Computed values

LaRu2Si2N [I4/mmm], ε_[110] = -1.5%, uniaxial
functional: hybrid DFT (HSE06)
mean density of states in a window of roughly ±0.2 eV centred on EF: 0.146 states/eV per atom
energy difference ΔE with respect to the unstrained lattice: 2.551 meV per atom
σ (uniaxial, tension positive): -3.356 GPa

In2AlGaP3As [Cm], ε_biax = -0.5% in the (010) plane
functional: DFT-PBEsol
remark: doubtful
static relative permittivity: 13

Rb2CdCl2Br2 [I4/mmm]
functional: WC
isotropic shear modulus μ (Hill approximation): 6.72 GPa
Young's modulus (Voigt–Reuss–Hill average): 17.90 GPa
elastic stiffness coefficient c11: 40.12 GPa
elastic stiffness coefficient c12: 6.71 GPa
elastic stiffness coefficient c13: 8.89 GPa

LuGaCO [R-3m]
functional: DFT (r2SCAN)
hole conductivity effective mass (directional harmonic mean): 0.292 mₑ

Ba2HfTaO6 [P4/mmm]
functional: DFT (r2SCAN)
mean atomic volume: 14 Å³ per atom

InBPSb [R3m], -1% uniaxial strain along [0001]
functional: B1WC
calculated electronic band gap: 1.2 eV

Mn2FeGa [P4/mmm]
functional: DFT-PBEsol
magnetization M: 1.4 Bohr magnetons per atom
measured: Mn2FeGa (tetragonal Heusler (D0_22-type), I4/mmm): saturation moment per atom = 0.1775 μB (5 K, magnetometry)

Mg6ZnAl [Pm-3]
functional: PET-OMAD-S (machine-learned potential)
isotropic shear modulus μ (Hill approximation): 26.57 GPa
Young's modulus (Voigt–Reuss–Hill average): 65.74 GPa
elastic stiffness coefficient c11: 91.87 GPa
elastic stiffness coefficient c12: 16.63 GPa
elastic stiffness coefficient c44: 20.99 GPa
ν (Hill average): 0.237

YPd2Ga [Fm-3m]
functional: DFT (r2SCAN)
calculated electronic band gap: 0.0 eV

BaYPt2 [Amm2]
functional: DFT-PBEsol
E_form: -0.8 eV atom⁻¹

Ta4ZrNbW2Co4 [Amm2], under biaxial strain of +1.5% in the (001) plane, other dimensions fixed
functional: hybrid DFT (HSE06)
mean density of states in a window of roughly ±0.4 eV centred on EF: 0.640 states/eV per atom
energy difference ΔE with respect to the unstrained lattice: 9.710 meV per atom
average of the two in-plane principal stresses (tension taken as positive): 6.577 GPa

Ta2NbPt [P4/mmm]
functional: LDA+SOC
remark: doubtful: it includes the strain energy of another functional's geometry
E_form: -0.3 eV atom⁻¹

CaMg5As4 [P-3m1], -3% biaxial strain in the (10-10) plane
functional: optB88-vdW
energy difference ΔE with respect to the unstrained lattice: 12.77 meV per atom
average of the two in-plane principal stresses (tension taken as positive): -3.216 GPa

Cu2HgSnS4 [I-42m]
functional: BEEF-vdW
remark: without LO-TO splitting
ω_max(Γ): 316 cm⁻¹

InAl4N5 [Imm2], ε_biax = -1% in the (001) plane
functional: BLYP+D3
calculated smallest valence-to-conduction band gap at the same k-point: 2.511 eV
measured: Al0.8In0.2N (alloy, P63mc): band gap = 4.24 eV (film, along c, 300 K, spectroscopic ellipsometry)

AlBNAs [Amm2]
functional: RPA@r2SCAN
E_form: -0.6 eV atom⁻¹

MgCdTe2 [P-4m2], ε_biax = -1.2% in the (001) plane
functional: LAK
mean atomic volume: 36 Å³ per atom

InYSn2 [P4/mmm]
functional: DFT-PBEsol
mean density of states in a window of roughly ±0.2 eV centred on EF: 0.424 states/eV per atom
isotropic shear modulus μ (Hill approximation): 23.01 GPa
Young's modulus (Voigt–Reuss–Hill average): 61.73 GPa
elastic stiffness coefficient c11: 87.29 GPa
elastic stiffness coefficient c12: 53.29 GPa
elastic stiffness coefficient c13: 56.18 GPa

Hf2NiSn3 [R-3m], in the Hf2NiAl3 lattice
functional: DFT (r2SCAN)
remark: without LO-TO splitting
ω_max(Γ): 401 cm⁻¹

3R-Lu2CCl2
functional: DFT (LDA)
remark: without LO-TO splitting
ω_max(Γ): 560 cm⁻¹

AgMn2GaSe4 [I-42m], on the lattice of AgCd2GaSe4
functional: PBEsol+DMFT
highest long-lived on-site d-electron moment in the paramagnetic (PM) phase: 4.833 μ_B
largest equal-time local magnetic moment of any d shell: 4.851 μ_B

SrO [P63/mmc], started as wurtzite
functional: r2SCAN0
mean atomic volume: 20 Å³ per atom
measured: SrO (Fm-3m): volume = 14.99 Å³/atom (diffraction)

K2InGaS4 [I-4]
functional: hybrid DFT (HSE06)
calculated electronic band gap: 3.3 eV

rhombohedral Ca3SiO5, ε_[0001] = +0.5%, uniaxial
functional: PET-MAD-S 1.6+D3(BJ) (machine-learned potential)
mean atomic volume: 13 Å³ per atom
measured: unstrained Ca3SiO5 (R3m): volume = 13.10 Å³/atom (diffraction)